DFT results

LDA (VWN) run on Ru4Pd4Ni in I4/mmm, +2% uniaxial strain along [001] finished: N(E) within ~0.2 eV of E_F = 1.483 states/eV per atom
HSEsol run on Mg2Ir4InGe3 in P-4m2 finished: theoretical electronic band gap = 0.0 eV
r²SCAN run on Ti4SnSe6Te4 in P3m1 finished: theoretical electronic band gap = 0.0 eV
HSE06 run on Ag2P2S7 in C2/m (remark: doubtful: it includes the strain energy of another functional's geometry) finished: heat of formation = 0.1 eV/atom
SevenNet-l3i5 (machine-learned potential) run on NbRhCu4 in F-43m (remark: without LO-TO splitting) finished: ω_max(Γ) = 376 cm-1
mBEEF run on Rb2CuCrCl6 in P-3m1, parallel (FM) spin order finished: net magnetic moment μ = 0.3 μ_B/atom
PBEsol run on CoMoSe4 in P2/c finished: theoretical electronic band gap = 0.0 eV
optB88-vdW run on ordered BaI1.5Br0.5 in P-3m1 finished: heat of formation = -2.3 eV/atom
PBEsol run on Ti2Pt6B in Fm-3m, with the lattice vectors of Ti2Co6B finished: reflectance R at λ = 589 nm = 47.25 %, refractive index at a wavelength of 589 nm = 3.772, extinction coefficient at 589 nm = 2.415, refractive index at a wavelength of 193 nm = 1.516, extinction coefficient at 193 nm = 2.470
r²SCAN run on La6TiNbBi10 in P-31m, (0001) in-plane biaxial strain of -1% finished: average volume per atom = 30 Å³/atom
r²SCAN+D3(BJ) run on elemental bromine in C2/m, P = 2 GPa finished: average volume per atom = 29 Å³/atom; vs measured: Br (Cmce) at ambient pressure: volume 32.99 Å³/atom (170 K, diffraction)
HSE06 run on CsKMoOF5 in Imm2, (010) in-plane biaxial strain of +2% finished: a = 6.503 Å, b-axis length = 6.244 Å, cell length c = 9.445 Å, density = 3.281 g cm⁻³, mean NN distance = 2.130 Å, min. Cs–1NN distance = 3.146 Å